Computed values

| compound | symmetry | case | functional | remark | result | measured |
|---|---|---|---|---|---|---|
| MgGa2GeN4 | I-4 | Sc dopant on a Ga site (Sc_Ga) (site 2 of 2), 1/10 substitution | DFT-PBEsol | - | cell length a 4.510 Å; c lattice constant 9.189 Å; mean dopant-site bond length (CN = 4) 2.047 Å; ΔV_atom/V_atom 1.242 % | - |
| Al2O3 (aluminum oxide) | R-3 | neutral Al vacancy (V_Al) (site 1 of 3), 40-atom host supercell, Al-rich regime | SevenNet-l3i5+D3(BJ) (machine-learned potential) | - | energy of formation 11.95 eV | - |
| boron subarsenide (B6As) | - | - | r2SCAN+D3(BJ) | - | calculated maximum bandgap in the neighbourhood of the Fermi energy 2.877 eV; calculated E_gap (HOMO-LUMO) 2.877 eV | band gap = 3.47 eV |
| Pb4Ti2Sb2O13 | Imm2 | - | DFT-PBE | - | cell length a 7.427 Å; b 7.477 Å; c lattice constant 10.59 Å | - |
| ordered CdSe0.5Te0.5 (11-20) | P3m1 | 6.8 Å thick | DFT-PBE | - | electron affinity 3.95 eV | - |
| HfSi2GeO8 | P-1 | - | DFT (LDA) | - | effective mass of electrons 0.51 m_e | - |
| C | Fd-3m | (110) surface, 5.0 Å film, hydrogen-capped | DFT-PBEsol | - | ionization potential 3.48 eV | - |
| Be2BiI (11-20) | P3m1 | 10.3 Å thick | DFT-r2SCAN | doubtful: it includes the strain energy of another functional's geometry | surface formation energy 0.01 J/m^2 | - |
| schiavinatoite (BNbO4) | - | (110)-oriented surface, 8.7 Å thick | DFT-r2SCAN | doubtful: it includes the strain energy of another functional's geometry | surface formation energy 1.52 J/m^2 | - |
| MoSeS (molybdenum sulfide selenide) | P-3m1 | freestanding sheet, 4-layer | PBE+D3(BJ) | - | calculated energy gap 0.68 eV | MoSeS (P3m1): band gap = 1.96 eV (film, 1 layer, 13 K, scanning tunnelling spectroscopy) |
| insoluble anhydrite (calcium sulphate) | - | - | DFT (LDA) | doubtful: it includes the strain energy of another functional's geometry | heat of formation -2.62 eV/atom | formation enthalpy = -2.4619 eV/atom (single crystal, 298 K) |
| L12 AuCu3 (111) | Pm-3m | 6.4 Å thick | DFT-PBE | doubtful: it includes the strain energy of another functional's geometry | surface formation energy 1.11 J/m^2 | - |
| Ta4InTe4Se4 | F-43m | - | DFT-PBE | - | volume per atom 26.8 Å³/atom | - |
| ordered Cs0.25K0.75Cl | Im-3m | - | DFT-PBE | - | bulk modulus B 17 GPa | - |
| TiMoNi4 (110) | C2/m | 10.1 Å thick | DFT-PBE | - | workfunction 3.87 eV | - |
| PbSb2O6-type strontium metaantimonate (11-20) | - | 8.0 Å thick | PET-OMat-S (machine-learned potential) | - | surface formation energy 1.16 J/m^2 | - |
| pyrochlore yttrium zirconate | - | - | PW91 | doubtful: it includes the strain energy of another functional's geometry | heat of formation -3.59 eV/atom | Y2Zr2O7 (Fm-3m): formation enthalpy = -985.18 kcal/mol (298 K) |
| CrPAs | C2/m | (100) surface, 3.6 Å film | DFT-PBEsol | doubtful | mean nearest-neighbour distance 2.318 Å; height difference between the highest and lowest nuclei in the film 2.153 Å; shortest interatomic distance d_min 2.273 Å | - |
| ordered Sn0.75Ge0.25O2 | Cmmm | neutral O vacancy (V_O) (site 1 of 3), 48-atom cell, μi = μi(pure element) | PBE+D3(BJ) | doubtful: it includes the strain energy of another functional's geometry | energy of formation 3.64 eV | - |
| InGaAlAs3 | P3m1 | (11-20) surface, 8.2 Å film | DFT-HSE06 | - | calculated energy gap 1.73 eV | - |
| CdSe | Fm-3m | - | DFT (LDA) | doubtful | electronic density of states near the Fermi level (within about 0.2 eV) 0.228 states/eV per atom | - |
| alpha-PbO2-type germania | - | - | rigid-ion Morse (force field) | - | volume per atom 9.3 Å³/atom | GeO2 (P42/mnm): volume = 9.20 Å³/atom (diffraction) |
| alpha-TiPd (100) | - | 11.5 Å thick | DFT-PBE | - | electronic density of states near the Fermi level (within about 0.2 eV) 1.453 states/eV per atom | - |
| WHfSTe3 | - | Ta dopant on a Hf site (Ta_Hf) in a sheet, 16.7% Ta substitution | DFT-PBE | - | electronic density of states near the Fermi level (within about 0.4 eV) 0.506 states/eV per atom | - |